Computed values

We ran GGA-PBEsol on InFe2GaO6 [P-3m1, trigonal] (without spin polarization) and found that its volume per atom is 10.3 Å^3/atom. When In3Br2I [P-6m2, hexagonal] is calculated with GGA-PBEsol, the electron effective mass is 0.15 m_e. Experiment gives Mg (P63/mmc) a band gap of 0 eV (hex, a metal, no gap). We ran PBE+D3(BJ) on α-Mg and found that its calculated band gap is 0.00 eV. We ran BLYP on Sr2MgReO6 [Fm-3m, cubic] (remark: doubtful: the smearing may have much effect on the result) and found that its average DOS within approximately ±0.2 eV of the Fermi level is 0.422 states/eV per atom, its spin polarization near EF is 55.13 % and its largest single-site spin moment (m_max) is 0.344 Bohr magnetons. We ran PET-MAD-S 1.6 (machine-learned potential) on WNbO4 [Cmmm, orthorhombic] ((001) biaxial strain, ε∥ = +4.5%, ε⊥ = 0) (remark: without LO-TO splitting) and found that its highest phonon wavenumber at q = 0 (without LO–TO splitting) is 588 cm⁻¹. We ran r²SCAN on Ta3Mo2VC6 [Pm, monoclinic] (-4.5% equibiaxial strain in (100)) and found that its calculated band gap is 0.00 eV. We ran PET-OMAD-S (machine-learned potential) on Nb3VC3Si [P3m1] (remark: without LO-TO splitting) and found that its highest phonon wavenumber at q = 0 (without LO–TO splitting) is 659 cm⁻¹. We ran HSE06 on a two-dimensional crystal of ordered In0.5Ga0.5S (in the unit cell of InGaSe2) (remark: doubtful) and found that its IP is 6.72 eV. When Mg2GaAl3O8 [Cm, monoclinic] (uniaxial strain ∥ [010]: +2.4%) is calculated with GGA-PBEsol, the lattice parameter a is 16.83 Å, the lattice constant b is 3.188 Å, the c lattice constant is 5.319 Å, the density ρ is 3.835 g/cm³, the average distance from each atom to its closest neighbor is 1.900 Å and the shortest O nearest-neighbour distance is 1.764 Å. We ran PBEsol+U on ErNbO4 [I-4m2, tetragonal] and found that its magnetic moment per atom is 0.50 μB per atom. When SnPS3 [P2_1/c, monoclinic] ((001) biaxial strain, ε∥ = +1.5%, ε⊥ = 0) is calculated with GGA-PBE, the total energy per atom referenced to zero strain is 1.216 meV atom⁻¹ and the average in-plane normal stress (+ tensile, − compressive) is 0.591 GPa. We ran GGA-PBEsol on RuCoSn2 [P6/mmm] (on the lattice of FeCoSn2) and found that its average DOS within approximately ±0.4 eV of the Fermi level is 0.882 states/eV per atom, its spin polarization near EF is -11.10 % and its largest single-site spin moment (m_max) is 0.753 Bohr magnetons. When Nb2WMoO8 [C2/m, monoclinic] (+2.4% equibiaxial strain in (100)) is calculated with GGA-PBE, the average DOS within approximately ±0.4 eV of the Fermi level is 0.467 states/eV per atom, the spin polarization near EF is -5.62 %, the largest single-site spin moment (m_max) is 0.734 Bohr magnetons, the total energy per atom referenced to zero strain is 9.873 meV atom⁻¹ and the average in-plane normal stress (+ tensile, − compressive) is 5.528 GPa. We ran PET-MAD-S 1.6 (machine-learned potential) on WS3 [P4/nmm, tetragonal] and found that its polycrystalline shear modulus in the Voigt-Reuss-Hill approximation is 23.56 GPa, its VRH Young's modulus is 59.96 GPa, its second-order elastic constant C11 is 136.4 GPa, its second-order elastic constant C12 is 85.33 GPa, its second-order elastic constant C13 is 16.21 GPa and its second-order elastic constant C33 is 29.65 GPa. We ran GGA-PBE on SrSnS3 [R3m, rhombohedral] (pressurized to 2 GPa) and found that its calculated Eg (direct) is 0.631 eV. We ran PW91 on ScTaFe2 [Fm-3m, cubic] (in the unit cell of TiTaFe2) and found that its magnetic moment per atom is 0.00 μB per atom. We ran revTPSS on Ga6N3P2As [P3m1, trigonal] (+1.2% equibiaxial strain in (0001)) and found that its average DOS within approximately ±0.4 eV of the Fermi level is 0.068 states/eV per atom. We ran GGA-PBEsol on CuYOS [R3m, rhombohedral] and found that its E_form is -1.95 eV/atom. We ran GFN1-xTB (tight binding) on Si [C2/m, monoclinic] (uniaxial strain ∥ [100]: +3.6%) and found that its softest optical mode frequency at q = 0 (negative if unstable) is 90.69 cm⁻¹. We ran PBEsol+D3(BJ) on Ga4Te2SeS [P3m1, trigonal] (remark: doubtful: the gap is so narrow that the bands may be inverted) and found that its electron effective mass is 0.08 m_e. When ordered NiGe0.5Si0.5 [Pmc2_1, orthorhombic] is calculated with GGA-PBEsol, the volume per atom is 12.5 Å^3/atom. Experiment gives unstrained LiGaO2 (Pna21) a volume of 10.75 Å³/atom (diffraction). We ran PW91 on α-LiGaO2 [R-3m, rhombohedral] (uniaxial strain ∥ [0001]: -1.5%) and found that its volume per atom is 9.2 Å^3/atom. When CdSe (P63mc) is measured, the bulk modulus is 53 GPa. When hexagonal CdSe is calculated with PBEsol+D3(BJ), the bulk modulus B0 is 63 GPa. When SnReSe4 [P-6m2, hexagonal] is calculated with LDA, the average DOS within approximately ±0.2 eV of the Fermi level is 0.568 states/eV per atom. When Ag2Mn2Ge2O7 [Ama2, orthorhombic] is calculated with PBE+U, the volume per atom is 14.9 Å^3/atom. We ran GGA-PBEsol on AgZn2InS4 [I-42m, tetragonal] and found that its directionally averaged hole effective mass (harmonic mean) is 0.312 m_e. We ran GGA-PBE on Mg2PBr [R3m, rhombohedral] (remark: doubtful) and found that its directionally averaged hole effective mass (harmonic mean) is 0.389 m_e. We ran GGA-PBEsol on MnP-type FeAs (+0.8% equibiaxial strain in (001)) (remark: doubtful) and found that its average DOS within approximately ±0.2 eV of the Fermi level is 0.357 states/eV per atom. Measurements on Fe (Im-3m) at ambient pressure find a saturation moment per atom of 2.221 μB (extrapolated to 0 K). We ran RPBE on bcc Fe [Im-3m, cubic] (pressurized to 8 GPa) and found that its magnetic moment per atom is 2.21 μB per atom. We ran PET-OMat-S (machine-learned potential) on TiAuLi2 [P4/mmm, tetragonal] and found that its polycrystalline shear modulus in the Voigt-Reuss-Hill approximation is 21.43 GPa, its VRH Young's modulus is 56.65 GPa, its second-order elastic constant C11 is 62.73 GPa, its second-order elastic constant C12 is 50.12 GPa, its second-order elastic constant C13 is 45.75 GPa and its second-order elastic constant C33 is 67.70 GPa. When TaWCN [Pmm2, orthorhombic] is calculated with rev-vdW-DF2, the average DOS within approximately ±0.2 eV of the Fermi level is 0.087 states/eV per atom. When Ag2In [P6_3/mmc, hexagonal] is calculated with GGA-PBE, the average DOS within approximately ±0.2 eV of the Fermi level is 0.278 states/eV per atom.